First-principles data

At the PET-OMat-S (machine-learned potential) level, Tl$_2$S (thallium(I) sulfide) (#164) shows an atomic volume of 33.6 Å^3/atom. As measured, it has a volume of 28.71 Å³/atom (diffraction).

According to SCAN+rVV10, AlCu$_2$Ag (#139) has an enthalpy of formation of -0.14 eV/atom.